DFT results

When LiBeAl<sub>3</sub>NO<sub>2</sub>F<sub>13</sub> (space group No. 160) is calculated with HSE06 hybrid DFT, the calculated band gap is 5.21 eV.
We ran HSE06, of the electrons alone, at long wavelengths on GeSiB<sub>2</sub>As<sub>4</sub>O<sub>13</sub> (space group No. 1) and found that its birefringence δ is 0.152 and its refractive index n is 1.552.
When the hafnium titanium tin oxide HfTi<sub>2</sub>SnO<sub>7</sub> (space group No. 8) (gap: G0W0) is calculated with the Bethe-Salpeter equation (on r2SCAN's bands, from G0W0's gap), the calculated first bright exciton energy (based on the G0W0 gap) is 3.17 eV.
When the titanium palladium nitride Ti<sub>3</sub>PdN (space group No. 221) is calculated with r2SCAN meta-GGA, the current spin polarization (I<sub>maj</sub> − I<sub>min</sub>)/(I<sub>maj</sub> + I<sub>min</sub>) is 0.00 %, the min. plasma freq. over all directions is 3.44 eV, the max. eigenvalue of the ω<sub>p</sub> tensor is 3.44 eV, the ρλ product is 16.6 10⁻¹⁶ Ω m², the resistivity–mean free path product along the most favorable axis is 16.6 10⁻¹⁶ Ω m² and the (ρλ)_max (worst axis) is 16.6 10⁻¹⁶ Ω m².
We ran r2SCAN+rVV10 on LuSbPo3 (space group Pnma) and found that its formation enthalpy is -0.57 eV atom⁻¹.
When the (001) face of osmium gallium aluminum germanide Os<sub>3</sub>GaAlGe<sub>3</sub> (space group No. 81) is calculated with r2SCAN meta-GGA, the work function Φ is 4.56 eV.
We ran r2SCAN meta-GGA on Sn<sub>16</sub>RbSi<sub>3</sub>Sb<sub>3</sub> (space group No. 160) and found that its net spin moment is 0.00 Bohr magnetons per atom.
When orthorhombic InS is calculated with QSGW with the vertex, the vertex-corrected QSGW band gap is 2.02 eV and the E<sub>g</sub>^dir (QSGW + vertex) is 2.61 eV. As measured, InS (Pnnm) has a band gap of 1.9 eV (orthorhombic) and a smallest direct gap of 2.58 eV (orthorhombic, single crystal, 10 K, optical absorption).
When VAgTeO<sub>6</sub> (space group No. 9) is calculated with r2SCAN+U, the cell volume per atom is 14.1 Å^3/atom.
We ran Boltzmann equation in r2SCAN+U on Na4NiO3 (space group Cc) (temperature: 300) (remark: without scattering by spins) and found that its mean phonon thermal conductivity κ<sub>ph</sub> at 300 K calculated using r2SCAN with a Hubbard U correction is 1.38 W/mK, its lowest directional κ<sub>L</sub> at 300 K (r2SCAN+U, phonon BTE) is 1.24 W/mK and its κ<sub>L</sub>,max/κ<sub>L</sub>,min at 300 K from the r²SCAN+U phonon BTE is 1.20.
We ran r2SCAN+D4 on Cd2Te3I2Br2 (space group P21/m) and found that its calculated band gap is 0.84 eV.
When the mercury sulfide HgS (space group No. 62) (temperature: 600, carriers: electrons, doping: 19) is calculated with r2SCAN meta-GGA, the n-type power factor anisotropy at 600 K (AMSET, best-axis peak over worst-axis value at the same doping) is 9.6, the peak dimensionless figure of merit for electron carriers at 600 K with an assumed phonon thermal conductivity κ<sub>ph</sub> is 0.48, the deformation potential Ξ of the conduction band is 2.2 eV, the high-frequency dielectric constant used as input to AMSET is 6.3, the ε<sub>s</sub> (AMSET input) is 14.2 and the effective polar optical phonon energy ħω_po is 18 meV.